First-principles data

With DFT-r2SCAN, we obtain for Ir2ZnMgBa4O12 (space group #11) a bulk modulus of 118 GPa.
Calculations on RuBiO4 (space group #33) with DFT-r2SCAN yield a bulk modulus of 102 GPa.
With r2SCAN+D4, we obtain for Ge2As2Te5 (space group P-3m1) a bulk modulus of 37 GPa.
With r2SCAN+U+rVV10, we obtain for FeOBr (iron oxybromide) (space group #59) a bulk modulus of 44 GPa.
With DFT-r2SCAN, we obtain for MnCaLi3N3 (space group #148) a bulk modulus of 93 GPa.
Calculations on In2UO6 (space group P321) with r2SCAN+rVV10 yield a bulk modulus of 156 GPa.
Calculations on In3Ir12HfB2 (space group #115) with DFT-r2SCAN yield a bulk modulus of 277 GPa.
With DFT-r2SCAN, we obtain for VMg5O6 (space group #123) a bulk modulus of 172 GPa.
Calculations on PtNbGe (space group #62) with DFT-r2SCAN yield a bulk modulus of 204 GPa.
Calculations on CuPrO3 (space group #167) with r2SCAN+U yield a bulk modulus of 180 GPa.
Calculations on Mn4MoC2 (space group #15) with DFT-r2SCAN yield a bulk modulus of 146 GPa.
Calculations on NaY2RuO6 (space group P21/c) with DFT-r2SCAN yield a bulk modulus of 122 GPa.
Calculations on Al3Fe6Mn (space group #11) with DFT-r2SCAN yield a bulk modulus of 131 GPa.
With DFT-r2SCAN, we obtain for Co2BiO6 (space group #162) a bulk modulus of 127 GPa.
With r2SCAN+rVV10, we obtain for β-lead(II) oxide (space group #57) a bulk modulus of 29 GPa. Experimentally, PbO (Pbcm) has a bulk modulus of 22.7 GPa (massicot, single crystal, isothermal, single-crystal XRD compression).
With r2SCAN+U, we obtain for FeVB2O6 (space group #14) a bulk modulus of 200 GPa.
Calculations on TcBaO3 (space group #221) with DFT-PBEsol yield a bulk modulus of 190 GPa.
With DFT-r2SCAN, we obtain for Co2Mn2LiSb2 (space group #115) a bulk modulus of 98 GPa.
With DFT-r2SCAN, we obtain for Be4Si3CN8 (space group #1) a bulk modulus of 251 GPa.
With DFT-PBEsol, we obtain for Ru2Co15Lu2 (space group #166) a bulk modulus of 196 GPa.
With DFT-r2SCAN, we obtain for Be3Li4O5 (space group #5) a bulk modulus of 126 GPa.
With DFT-r2SCAN, we obtain for Zr2CoRh5 (space group P4/mmm) a bulk modulus of 212 GPa.
Calculations on CoRhBi2 (space group P-3m1) with r2SCAN+rVV10 yield a bulk modulus of 93 GPa.
With DFT-PBEsol, we obtain for ScTiOsAu (space group P4/nmm) a bulk modulus of 158 GPa.
With r2SCAN+U, we obtain for MnO (manganese(II) oxide) (space group #29) a bulk modulus of 113 GPa. Measurements on MnO (rock salt, Fm-3m) find a bulk modulus of 151.6 GPa (280 K, adiabatic, pulse ultrasonics).
Calculations on Si3N4 (silicon nitride) (space group #74) with DFT-r2SCAN yield a bulk modulus of 313 GPa. In the lab, Si3N4 (P63/m) shows a bulk modulus of 259 GPa (single crystal, from elastic constants measured by Brillouin scattering).
With DFT-r2SCAN, we obtain for CuTiTaO5 (space group C2/m) a bulk modulus of 106 GPa.
With r2SCAN+rVV10, we obtain for phoenicochroite (basic lead chromate) a bulk modulus of 46 GPa.
Calculations on AlMn2C (space group #194) with DFT-PBEsol yield a bulk modulus of 178 GPa.
Calculations on Ta2HfMgN4 (space group #51) with DFT-r2SCAN yield a bulk modulus of 293 GPa.
With DFT-r2SCAN, we obtain for Be2ZnSi3N6 (space group #5) a bulk modulus of 229 GPa.
Calculations on Fe2CdS4 (space group #164) with DFT-r2SCAN yield a bulk modulus of 31 GPa.